Hg3S2Te in P3m1, (11-20)-oriented surface, 8.5 Å film / HSE06 / computed band gap Eg: 1.45 eV
ordered KCl0.5Br0.5 in R-3m, (11-20)-oriented surface, 9.0 Å film / PBE+D3(BJ) / computed band gap Eg: 4.10 eV
In4O3Te3 in Cm, (010)-oriented surface, 8.3 Å film / r2SCAN / computed band gap Eg: 1.17 eV
BiSbS2Te in Cm / HSE06@PBE / computed band gap Eg: 1.38 eV
orthorhombic NaO4Cl in Cmcm / HSE06@PBE / computed band gap Eg: 7.80 eV
EuPtGa3 in Fmm2 / PBEsol / computed band gap Eg: 0.00 eV
tantalum oxide (Ta2O5) in Cmmm / r2SCAN / computed band gap Eg: 2.59 eV [experimental value: Ta2O5 (phase not stated): band gap = 3.85 eV (crystalline)]
MoSSe in Cm, 2D slab, 2 layers / HSE06@PBE / computed band gap Eg: 1.66 eV [experimental value: MoSSe (P3m1): optical gap = 1.78 eV (film, 1 layer, 0 K, photoluminescence of the neutral exciton)]
In2GaAs3 in P1 / PBE+D4 / computed band gap Eg: 0.00 eV
bismuth aluminum oxide (BiAlO3) in C2/m / HSE06@PBE / computed band gap Eg: 2.41 eV
hafnium silicide (Hf3Si2) in P4/mbm, (100)-oriented surface, 14.0 Å film / LDA / computed band gap Eg: 0.00 eV
MgSiO3 in C2/m / PBE0@PBE / computed band gap Eg: 7.25 eV [experimental value: MgSiO3 (enstatite, Pbca): band gap = 8.8 eV (300 K, normal-incidence specular reflectance)]
strontium lead titanium oxide (Sr2PbTiO6) in I4/m / SCAN / computed band gap Eg: 2.06 eV
Nb2Li16P8O in R-3 / mBJ / computed band gap Eg: 2.08 eV
TaAs in I41md, (100) surface, 3.4 Å film / HSEsol / computed band gap Eg: 0.44 eV
AlNbO4 in Pnc2 / LDA / computed band gap Eg: 3.01 eV
SnSi4Ge4C in Cm / r2SCAN / computed band gap Eg: 0.00 eV
6H-CdI2 in P3m1, 2D slab, 2 layers / r²SCAN+D4 / computed band gap Eg: 2.75 eV [experimental value: bulk CdI2 (phase not stated): band gap = 3.48 eV]
alpha-TiO, (010)-oriented surface, 8.3 Å film / PBE / computed band gap Eg: 0.00 eV
Na2PdAs2 in Cmcm / PBE / computed band gap Eg: 0.23 eV
cobalt carbide (Co2C) in Pnnm / LDA / computed band gap Eg: 0.00 eV
rocksalt LaAs, (001)-oriented surface, 15.3 Å film / revPBE / computed band gap Eg: 0.00 eV
ordered SnSe1.25S0.75 in Cm / LDA / computed band gap Eg: 0.65 eV
lanthanum bismuth aluminum oxide (LaBiAl2O6) in I-42m, (100)-oriented surface, 10.7 Å film / HSE06@PBE / computed band gap Eg: 3.83 eV
Ba3B6Sn2O16 in P-1 / PBE / computed band gap Eg: 3.01 eV
zirconium tin sulfide (ZrSnS4) in C2/m / rev-vdW-DF2 / computed band gap Eg: 0.00 eV
h-MgO in P63/mmc, (10-10)-oriented surface, 15.1 Å film / RPBE / computed band gap Eg: 3.15 eV [experimental value: bulk MgO (Fm-3m): band gap = 8.0 eV (probably optical gap)]
SiC in P3m1, (11-20)-oriented surface, 6.2 Å film / HSE06 (remark: doubtful: the step to a band edge, which was taken from another method's bands, may not hold here) / computed band gap Eg: 0.00 eV [experimental value: bulk SiC (phase not stated): band gap = 3.2 eV]
beta-Nb2N in P-31m / optB88-vdW / computed band gap Eg: 0.00 eV [experimental value: Nb2N (phase not stated): band gap = 0 eV (a metal, no gap)]
yttrium scandium nitride (YSc2N3) in Immm, (010)-oriented surface, 4.7 Å film / HSE06 / computed band gap Eg: 1.62 eV
tungsten silicide (WSi2), (0001)-cut slab, about 9 Å thick, with Sn for the outermost Si / PBEsol / computed band gap Eg: 0.00 eV
calcium zinc oxide (CaZnO2) in R-3m / HSE03 / computed band gap Eg: 3.70 eV